First-principles data

formula, space group, system, measured, functional, volume [Å³ per atom]
ordered Ge0.25Si0.75O2, P312, "P312 ordered phase, 50% dissimilar pairs", -, rigid-ion Morse (force field), 18
Al6 Co6 Tb1, Immm, -, -, DFT-PBE, 14
Mo3 S5 Se3 Ta1, P3m1, "biaxial ε∥ = +3%, (0001) plane", -, rev-vdW-DF2, 20
ordered SrHf0.5Zr0.5O3, I4/m, -, -, vdW-DF, 14
β-ZnP2O6, -, uniaxial strain ε = +1% along [010], "unstrained ZnP2O6 (Cc): volume = 13.17 Å³/atom (293 K, diffraction)", DFT-PBEsol, 14
C6 Pb1 Si5, P3m1, -, -, DFT-PBE, 12
Hg3SeTe2, C222, -, -, DFT-PBE, 31
Mo1 O3, Ama2, -, Mo1 O3 (Pnma): volume = 12.69 Å³/atom (diffraction), optB88-vdW, 15